Compound	Method	Average volume per atom [Å3/atom]	measured
2H-GaP	r²SCAN	20.2	GaP (F-43m): volume = 20.24 Å³/atom (diffraction)